{"formula": "NaAsF6", "sg": "Fm-3m", "xc": "GLLB-SC", "remark": "doubtful: the pseudopotential, basis or grid may have caused an error", "electron effective mass [m₀]": 1.21}
{"formula": "monoclinic MgZn2SeTe2", "sg": "Cm", "xc": "DFT (r2SCAN)", "formation enthalpy [eV per atom]": -0.80}
{"formula": "TiMnSi2", "sg": "P21", "case": "+0.5% uniaxial strain along [001]", "xc": "PET-OMat-S (machine-learned potential)", "mean atomic volume [Å³ per atom]": 13.4}
{"formula": "monoclinic LiPd2FeO4", "sg": "C2/m", "case": "(010) in-plane biaxial strain of +3%", "xc": "DFT (PBE)", "mean atomic volume [Å³ per atom]": 11.1}
{"formula": "zinc-blende AlP", "sg": "F-43m", "case": "on the lattice of GaP", "xc": "WC", "electron effective mass [m₀]": 0.32}
{"formula": "tetragonal CrFePd6", "sg": "I4mm", "case": "+1.5% [110] uniaxial strain, lateral dimensions fixed", "xc": "SevenNet-0 (machine-learned potential)", "E_strained − E_unstrained [meV atom⁻¹]": 2.525, "uniaxial stress (+ tensile, − compressive) [GPa]": 3.530}
{"formula": "ferroelectric lithium tantalate", "sg": "R3c", "case": "(11-20) in-plane biaxial strain of -1.2%", "experiment": "unstrained LiTaO3 (R3c): volume 10.56 Å³/atom (diffraction)", "xc": "DFT (PBEsol)", "mean atomic volume [Å³ per atom]": 10.3}
{"formula": "tetragonal CdIn2S4 (cadmium indium sulfide)", "sg": "I-4", "experiment": "CdIn2S4 (spinel, Fd-3m): band gap 2.3 eV", "xc": "GLLB-SC", "calculated band gap [eV]": 2.97}
{"formula": "tetragonal Sr2RuTaO6", "sg": "P4/mmm", "xc": "MACE-MPA-0 (machine-learned potential)", "mean atomic volume [Å³ per atom]": 13.3}
{"formula": "rhombohedral ordered Sc0.5Ga0.5N", "sg": "R-3m", "case": "keeping the ScInN2 lattice", "xc": "DFT (LDA)", "min. optical phonon freq. at Γ (imag. as negative) [cm⁻¹]": 16.29, "average high-frequency dielectric constant": 9.889, "direction-averaged n(0)": 3.145}
{"formula": "tetragonal Fe6Al2C", "sg": "P4/mmm", "xc": "MACE-MPA-0 (machine-learned potential)", "min. optical phonon freq. at Γ (imag. as negative) [cm⁻¹]": 157.4}
{"formula": "orthorhombic YSc2InN4", "sg": "Pmm2", "case": "(001) in-plane biaxial strain of +1.6%", "xc": "HSEsol", "calculated minimum vertical band gap [eV]": 1.745}
{"formula": "Rb", "sg": "Im-3m", "case": "+3% uniaxial strain along [001], other dimensions held", "xc": "DFT (PBEsol)", "mean distance to the closest neighbouring atom [Å]": 4.851, "minimum distance from Rb to its nearest neighbors [Å]": 4.851, "maximum distance from Rb to its first-shell neighbors [Å]": 4.851}
{"formula": "tetragonal Zn4HfSiO8", "sg": "I-4", "xc": "mBJ", "electron effective mass [m₀]": 0.44}
{"formula": "cubic K3Sb", "sg": "Fm-3m", "xc": "DFT (r2SCAN)", "electron effective mass [m₀]": 0.16}
{"formula": "cubic ordered K0.25Li1.75O", "sg": "P-43m", "xc": "PBE+D3(BJ)", "formation enthalpy [eV per atom]": -1.65}